Simulation summary

When B substituting for C (5-fold site) in CaC2-III [C2/m] (1 in 16) is calculated with DFT (PBEsol), the calculated E_gap (HOMO-LUMO) is 0.486 eV.
We ran B3LYP on P substituting for Se (site 3 of 5) in W4Se5Te3 [P3m1] (6.67% P) (remark: doubtful: the moment doesn't fit the electron count, so bands are partly filled on this k-mesh) and found that its calculated E_gap (HOMO-LUMO) is 0.000 eV, its net spin magnetic moment per cell is 0.556 Bohr magnetons and its largest local magnetic moment (spin contribution) is 0.093 Bohr magnetons.
When SrFe2OSe2 [Pmmn, No. 59] is calculated with OFR2 (remark: not the ground state), the calculated E_gap (HOMO-LUMO) is 0.000 eV.
We ran r2SCAN+D3(BJ)-ATM on Ti3Sn12S15P2Se13 [Cm, No. 8] (close dopant pair) and found that its calculated E_gap (HOMO-LUMO) is 0.000 eV.
When a neutral vacancy on the As sublattice (VAs) (site 1 of 2) in In7P2As2Sb3 [P1, No. 1] (cell size N_atoms = 28) is calculated with DFT (PBEsol), the calculated E_gap (HOMO-LUMO) is 0.000 eV.
We ran DD-r2SCANH on a neutral vacancy on the Cl sublattice (VCl) (1-fold site) in Cs2InCl5 [I4mm, No. 107] (cell size N_atoms = 32) and found that its calculated E_gap (HOMO-LUMO) is 3.539 eV, its net spin magnetic moment per cell is 1 Bohr magnetons and its largest local magnetic moment (spin contribution) is 0.379 Bohr magnetons.
We ran PBEsol+D3 on Cd2Zn3O5 [Imm2, No. 44] and found that its calculated E_gap (HOMO-LUMO) is 0.128 eV.
We ran HSE06 hybrid DFT on As at the Sn position (AsSn) (next to 3 Ge and 1 Si) in Sn2Ge7Si7 [Pm, No. 6] (substituted fraction x = 1/4) and found that its calculated E_gap (HOMO-LUMO) is 0.000 eV.
When Ga at the Si position (GaSi) (site 2 of 4) in Ge2Si [Cm, No. 8] (doped with 12.5% gallium) is calculated with GFN1-xTB (tight binding), the calculated E_gap (HOMO-LUMO) is 0.000 eV.
We ran HSE06 hybrid DFT on Zn replacing B (site 1 of 6) in B8N3P4As [#25] (doped with 12.5% zinc) and found that its calculated E_gap (HOMO-LUMO) is 0.000 eV.
In experiments on Rb2MnF5 (P4/mmm), the ordered moment is 3.3 μB (for Mn, neutron powder diffraction). We ran HISS on Rb2MnF5 [P4/mmm, No. 123] and found that its calculated E_gap (HOMO-LUMO) is 5.454 eV and its largest local magnetic moment (spin contribution) is 3.468 Bohr magnetons.
We ran DFT (PBEsol) on half-Heusler LuPtSb [F-43m, No. 216] and found that its calculated E_gap (HOMO-LUMO) is 0.000 eV.
When Ta at the Zn position (TaZn) in chalcopyrite zinc tin diarsenide (doped with 25% tantalum) is calculated with DFT-LDA, the calculated E_gap (HOMO-LUMO) is 0.000 eV.
We ran DFT (PBEsol) on Ge at the As position (GeAs) in a sheet of AsP (doped with 25% germanium) and found that its calculated E_gap (HOMO-LUMO) is 0.000 eV.
We ran N12-SX on TiAgF6 [P-1, No. 2] and found that its calculated E_gap (HOMO-LUMO) is 2.560 eV and its largest local magnetic moment (spin contribution) is 0.727 Bohr magnetons.
When niobium diarsenide (NbAs2) [C2/m, No. 12] is calculated with HISS, the calculated E_gap (HOMO-LUMO) is 0.000 eV.
We ran SOGGA on In at the Al position (InAl) in 413 MAX phase Ti4AlN3 (doped with 25% indium) and found that its calculated E_gap (HOMO-LUMO) is 0.000 eV.
We ran mBEEF on a neutral vacancy on the Hf sublattice (VHf) (site 2 of 2) in Cu4Hf3Sn4 [I-42m, No. 121] (cell size N_atoms = 33) and found that its calculated E_gap (HOMO-LUMO) is 0.000 eV.
We ran WC on Bi substituting for Se (site 2 of 3) in Ba2Se3S [P1] (1 in 18) and found that its calculated E_gap (HOMO-LUMO) is 0.000 eV.
When a neutral vacancy on the Mn sublattice (VMn) in AgMnO2 [C2/m, No. 12] (cell size N_atoms = 36) is calculated with r2SCAN+rVV10 (remark: not the ground state), the calculated E_gap (HOMO-LUMO) is 0.000 eV.
When Cl at the N position (ClN) in cubic spinel trigermanium tetranitride (doped with 12.5% chlorine) is calculated with TASK, the calculated E_gap (HOMO-LUMO) is 0.025 eV.
We ran HSE06 hybrid DFT on Si substituting for In (site 3 of 3) in In3GaAl4As8 [Cm] (1 in 6) and found that its calculated E_gap (HOMO-LUMO) is 0.000 eV.
We ran vdW-DF2 on stannite CZGeSe [I-42m, No. 121] and found that its calculated E_gap (HOMO-LUMO) is 0.000 eV.
We ran HSE06 hybrid DFT on a neutral N self-interstitial (N_i) in In4NAs3 [P-4m2, No. 115] (cell size N_atoms = 32) (remark: doubtful: the moment doesn't fit the electron count, so bands are partly filled on this k-mesh) and found that its calculated E_gap (HOMO-LUMO) is 0.000 eV, its net spin magnetic moment per cell is 1.25 Bohr magnetons and its largest local magnetic moment (spin contribution) is 0.296 Bohr magnetons.
We ran WC on a neutral vacancy on the In sublattice (VIn) (site 4 of 5) in In5GaP3As3 [Cm, No. 8] (cell size N_atoms = 36) and found that its calculated E_gap (HOMO-LUMO) is 0.000 eV.
When a neutral In-on-Sb antisite (site 4 of 6) in In2GaSb3 [P3m1] (36-atom cell) is calculated with rMS-RPBEl, the calculated E_gap (HOMO-LUMO) is 0.000 eV.
We ran DFT (PBEsol) on Ir at the Al position (IrAl) in zinc-blende aluminum monophosphide [F-43m, No. 216] (substituted fraction x = 1/27) and found that its calculated E_gap (HOMO-LUMO) is 0.000 eV.
When Au at the In position (AuIn) (site 2 of 2) in gamma-indium(II) selenide [R3m, No. 160] (substituted fraction x = 1/14) is calculated with DSH, the calculated E_gap (HOMO-LUMO) is 1.036 eV.
When a neutral Bi-on-Ge antisite (site 1 of 2) in Ge2BiSbSe5 [Cm] (36-atom cell) is calculated with DFT (PBEsol), the calculated E_gap (HOMO-LUMO) is 0.000 eV.
We ran DFT-LDA on Ti at the As position (TiAs) (6-fold site) in arsenic(III) selenide (As2Se3) [C2/m, No. 12] (doped with 4.17% titanium) (remark: doubtful: a missing or small moment may come from starting with too little spin, or none) and found that its calculated E_gap (HOMO-LUMO) is 0.000 eV.
When SnGe12Si [R3m, No. 160] is calculated with r2SCAN+SOC, the calculated E_gap (HOMO-LUMO) is 0.000 eV.
We ran HISS on Rh substituting for Cu in MgCu2SiS4 [Pmn21] (1 in 8) and found that its calculated E_gap (HOMO-LUMO) is 2.833 eV, its net spin magnetic moment per cell is 2 Bohr magnetons and its largest local magnetic moment (spin contribution) is 1.467 Bohr magnetons.